[PBE] NaBiTeSe (P3m1, trigonal), Pb at the Na position (Pb(Na)) (5-fold site), 1 of 8 replaced: calculated largest energy gap near the Fermi level = 0.848 eV, calculated HOMO-LUMO gap = 0.000 eV
[PET-MAD-S 1.6 (machine-learned potential)] Sn3CGe2 (P3m1, trigonal): volume per atom = 24 Å3/atom
[HSE06@PBE] Ga5As4Sb (Cm, monoclinic), neutral Sb antisite on the As site (Sb(As)) (site 2 of 4), calculated in a cell of 30 atoms: calculated largest energy gap near the Fermi level = 1.090 eV, calculated HOMO-LUMO gap = 1.090 eV
[WC] alpha-Nb2C (Pnma, orthorhombic), neutral missing C atom (V(C)), in the carbon-rich limit, using a cell of 24 atoms (remark: doubtful: it includes the strain energy of another functional's geometry): formation energy = 3.1 eV
[PBE] ZnCdO2 (P4/mmm): volume per atom = 12 Å3/atom
[WC] Ga2AlAs3 (P21, monoclinic), neutral missing Al atom (V(Al)), calculated in a cell of 24 atoms: calculated largest energy gap near the Fermi level = 0.663 eV, calculated HOMO-LUMO gap = 0.000 eV
[PBE+D3] GeSSe (P2/m, monoclinic), two-dimensional structure, N = 2 layers (remark: doubtful): density of states within about 0.2 eV of the Fermi energy = 0.107 states/eV per atom
[SevenNet-l3i5 (machine-learned potential)] Sc3AlGa4O12 (R3, rhombohedral): bulk modulus = 188 GPa
[PBEsol] RuNiGe2 (Pmn21): volume per atom = 14 Å3/atom
[HSE06] Hf2TiS6 (C2/m, monoclinic), two-dimensional structure, N = 2 layers: electron affinity = 5.3 eV
[revTPSS] 4H-SiC, Ga at the Si position (Ga(Si)) (site 2 of 2), 1 of 16 replaced (remark: doubtful: it includes the strain energy of another functional's geometry): substitution energy E_sub = 2.6 eV
[PBE0@PBE] Mg4Si3GeN8 (P1, triclinic): calculated energy band gap = 6.0 eV
[PBEsol] Be4HfTi3Si4 (P2/m), Nb substituting for Ti (site 3 of 3), 1 in 6: density of states within about 0.4 eV of the Fermi energy = 0.270 states/eV per atom
[PBEsol] Heusler Ru2FeSn (110), 4.3 Å slab: E_vac − E_F = 4.7 eV
[rev-vdW-DF2] WSeTe (P-3m1), sheet, 1 layer: average distance from each atom to its closest neighbor = 2.614 Å, vertical height h between the lowest and highest atoms = 3.510 Å, lattice constant a = 3.416 Å
[LDA] MgZnF4 (Cmmm): lattice constant a = 6.474 Å, b-axis length = 6.506 Å, c lattice constant = 3.048 Å, ρ = 4.285 g/cc, average distance from each atom to its closest neighbor = 1.965 Å, shortest interatomic contact = 1.953 Å
[r2SCAN] IrTe2 (010) (C2/m, monoclinic), 8.0 Å slab: E_vac − E_F = 4.9 eV; vs experimental value: IrTe2 (P-3m1): work function 5.3 eV (single crystal, (001) face, 298 K, photoemission secondary-electron edge)
[HSE06@PBE] BiSbS3 (Cm, monoclinic), two-dimensional structure, thickness 1 layer: calculated lowest direct bandgap = 2.013 eV
[PBEsol] Al6SbP2As3 (P31m), (10-10) surface, 18.1 Å film: electron affinity = 3.9 eV
[PBEsol] Sr2ZrTiO6 (100) (I4/m, tetragonal), 11.2 Å slab: average distance from each atom to its closest neighbor = 2.041 Å, slab thickness between the outermost nuclei = 10.39 Å, shortest interatomic contact = 1.761 Å
[PBE] SrPdZnSi2 (I-4m2, tetragonal), In at the Zn position (In(Zn)), 1 of 5 replaced: density of states within about 0.4 eV of the Fermi energy = 0.314 states/eV per atom
[r2SCAN] strontiofluorite (SrF2), (311) surface plane, 10.6 Å slab: electron affinity = 1.1 eV
[r2SCAN] Ge5STe4 (010) (Cm, monoclinic), 6.1 Å slab (remark: doubtful): calculated lowest direct bandgap = 0.579 eV
[r2SCAN] CaBe2Ge2 (100) (P4/nmm, tetragonal), 8.1 Å slab (remark: doubtful): density of states within about 0.2 eV of the Fermi energy = 0.241 states/eV per atom
[PBEsol] SrPb (P21/m, monoclinic): volume per atom = 36 Å3/atom; vs experimental value: SrPb (Cmcm): volume 35.66 Å³/atom (diffraction)
[RPBE] B1 InP, C at the P position (C(P)), 1 of 16 replaced (remark: doubtful: it includes the strain energy of another functional's geometry): substitution energy E_sub = 3.1 eV
[PBE+D3(BJ)] CuTe (110) (Fm-3m, cubic), 7.6 Å slab: density of states within about 0.2 eV of the Fermi energy = 0.668 states/eV per atom
[PBE] Ta2O5 (Cmmm), (010) surface, 13.0 Å film: electron affinity = 4.7 eV; vs experimental value: Ta2O5 (phase not stated): electron affinity 3.2 eV
[EAM (force field)] PtPdCu2 (C2/m, monoclinic): volume per atom = 13 Å3/atom
[PBE] GeSiCSn (Cm, monoclinic): calculated energy band gap = 0.0 eV
[PBE] β-Si3N4, Sn at the Si position (Sn(Si)), 1 of 12 replaced: substitution energy E_sub = 4.3 eV
[MACE-MPA-0 (machine-learned potential)] InAlSe3 (R32, rhombohedral): modulus of rigidity (Hill average) = 18.62 GPa, VRH Young's modulus = 50.74 GPa, stiffness matrix element C11 = 93.43 GPa, stiffness matrix element C12 = 58.32 GPa, stiffness matrix element C13 = 38.41 GPa, stiffness matrix element C33 = 97.11 GPa